DFT results

According to r²SCAN, InBr (space group Cmcm) has an electronic permittivity of 6.84, a lowest optical vibration at Γ of 20 cm⁻¹, a highest vibration at Γ, with the longitudinal shift of 139 cm⁻¹ and a mean frequency of the polar vibrations of 36 cm⁻¹. In experiments on it, the electronic permittivity is 6.5. According to PBEsol, Tl<sub>3</sub>Sr (space group Pm-3m) has a formation energy of -0.29 eV/atom. According to r²SCAN, SnAuSrLiP (space group P4/nmm) has a density of 6.69 g/cm³, an energy above competing phases of 14 meV/atom and a states at Fermi level of 0.19 per eV per atom. According to LDA, CuYOSe (space group P4/nmm) has a density of 6.70 g/cm³. At the r²SCAN level, dipotassium sodium hexafluoroaluminate (space group Fm-3m) shows a static dielectric constant of 6.1. At the r²SCAN level, LiSbO3 (space group Pnna) shows a formation energy of -1.85 eV/atom. According to perturbation theory (r2SCAN), BeZnI<sub>4</sub> (space group I-4) (temperature: 300, bands: hse06, carriers: holes, doping: 19) has an electronic permittivity, as AMSET was given it of 4.2. At the r²SCAN level, Cu3In7Sn2S16 (space group Pmm2) shows a volume of 21.5 Å³/atom. At the r2SCAN+U level, Fe<sub>2</sub>O<sub>5</sub>P (space group C2/c) shows a calculated band gap of 0.45 eV. At the HSE06 level, Sr2ZrTiO6 (space group P4/mmm) shows a calculated least direct gap of 3.72 eV. At the r²SCAN level, uranyl metavanadate (space group C2/m) shows a density of 5.49 g/cm³, an energy above competing phases of 68 meV/atom and a cohesive energy of 6.13 eV/atom. Experiment gives UV2O8 (orthorhombic, Pnma) a density of 4.43 g/cm³ (experimental density). At the GW (G₀W₀@r2SCAN) level, Zr<sub>2</sub>AgS<sub>3</sub>Cl<sub>3</sub> (space group P31m) shows a calculated band gap of 3.36 eV. According to r²SCAN, Pb<sub>2</sub>TlSbS<sub>4</sub> (space group Cm) has an electron mass in the lightest direction of 0.33 mₑ, an electron mass in the heaviest direction of 0.48 mₑ, a density-of-states mass of the electrons of 0.87 mₑ, an electrons' distance to the next band at their edge of 0.49 eV, an electrons' least distance to the next band, among the states near their edge of 0.22 eV and a hole mass in the lightest direction of 0.87 mₑ. At the HSE06 level, Sr2HfZrO6 (space group P21/c) (remark: without LO-TO splitting) shows a highest zone-center phonon frequency of 808 cm-1. At the r²SCAN level, Pd<sub>2</sub>Ti (space group Immm) shows a share of sunlight that a flat surface absorbs of 47 %, a plasmonic quality −ε1/ε2 at 633 nm of 0.00, a reflectance at 633 nm of 47 %, a transmittance of daylight through a film 10 nm thick of 19 %, a contrast of the reflectance between polarisations at 633 nm of 6 points and a ratio of the second-greatest to the greatest of the three principal plasma energies of 0.81. At the r2SCAN, of the electrons alone, at long wavelengths level, Tl2CuNbTe4 (space group C2) shows a birefringence of 0.156 and a refractive index of 3.303. According to r2SCAN+rVV10, KSnH3 (space group R3m) has a calculated least direct gap of 3.09 eV. At the DD-r2SCANH with spin-orbit coupling level, TaBiSr<sub>2</sub>O<sub>6</sub> (space group P2<sub>1</sub>) shows a calculated band gap of 4.81 eV. At the HSE06 level, Ta<sub>4</sub>In<sub>2</sub>O<sub>11</sub> (space group R-3c) shows a net magnetic moment of 0.00 μB/atom. According to a learned potential, which relaxed it where DFT didn't, CuZrP (space group P6<sub>3</sub>/mmc) has a volume, as a learned potential alone relaxes it of 14.98 Å³ per atom, a formation energy, as a learned potential alone relaxes it of -0.879 eV per atom and an energy above rivals, as a learned potential alone relaxes it of 140 meV per atom. According to HSE06, palladium thiophosphate (space group P-3m1) has a formation energy of -0.45 eV/atom. At the r²SCAN level, C54 TiSi2 (space group Fddd) shows a phonon-limited resistivity at 300 K along the best direction in r2SCAN of 10.35 μΩ cm, a ratio of the highest to the lowest resistivity by direction in r2SCAN of 1.13, a phonon-limited resistivity at 77 K by Ziman's formula in r2SCAN of 0.73 μΩ cm, a rise of the phonon-limited resistivity with temperature at 300 K in r2SCAN of 0.424 % per K, a Drude lifetime of the electrons at 300 K in r2SCAN of 15.5 fs and a plasma energy in r2SCAN of 5.32 eV. When it is measured, the plasma energy is 4.2 eV (Drude fit to optical constants). At the r2SCAN+rVV10 level, PtLaH<sub>3</sub> (space group Cmcm) shows a net magnetic moment of 0.00 μB/atom. According to r²SCAN, H<sub>2</sub>B<sub>2</sub>P<sub>2</sub>O<sub>7</sub> (space group C2/c) has a density of 2.38 g/cm³, an energy above competing phases of 38 meV/atom and a cohesive energy of 5.36 eV/atom. According to HSE06, CuNa<sub>2</sub>BN<sub>2</sub> (space group P-3m1) has a volume of 16.5 Å³/atom. At the r2SCAN+rVV10 level, PbRu(CN)4 (space group P21) shows a formation energy of 0.23 eV/atom. According to r²SCAN, Ta<sub>3</sub>Rb<sub>4</sub>SbO<sub>12</sub> (space group R3m) has a largest coupling of a longitudinal thickness vibration of 30.1 %, a largest longitudinal piezoelectric strain coefficient of 42.5 pC/N, a largest longitudinal piezoelectric stress coefficient of 8.30 C/m², a largest transverse coefficient e31,f of a clamped film of 5.84 C/m², a largest longitudinal piezoelectric voltage coefficient of 42.8 mV m/N and a largest harvesting figure e31,f²/ε of 33.2 GPa. According to r²SCAN, cubic SrTiO3 (space group Pm-3m) has a density-of-states mass of the electrons of 2.327 mₑ, an electron mass in the lightest direction of 0.687 mₑ, an electron mass in the heaviest direction of 0.687 mₑ, an electrons' distance to the next band at their edge of 0.00 eV, a density-of-states mass of the holes of 5.223 mₑ and a hole mass in the lightest direction of 1.838 mₑ. Experimentally, SrTiO3 (Pm-3m) has an electron mass of 1.8 mₑ (roughly, a density-of-states mass, at light doping, below 9 K, from the electronic specific heat, on Nb-doped single crystals). At the time-dependent LDA level, AlMgAc<sub>3</sub>S<sub>7</sub> (space group P6<sub>3</sub>) shows a main peak of electron energy loss by TDDFT of 23.5 eV. According to r2SCAN, for the best-conducting or the mean polarisation, Ru<sub>2</sub>KGe<sub>2</sub> (space group Fddd) (remark: above a zero of ε1 at 1.00 eV that is too damped to count) has an energy of the lowest plasmon for the best-conducting or the mean polarisation of 14.49 eV. According to r²SCAN, Be<sub>7</sub>Os<sub>2</sub>LiSi<sub>2</sub> (space group Cm) has a net magnetic moment of 0.00 μB/atom. At the r²SCAN level, Pt<sub>4</sub>CoCeSi (space group P4/mmm) shows a density of 14.71 g/cm³, a cohesive energy of 5.86 eV/atom and a states at Fermi level of 0.395 per eV per atom.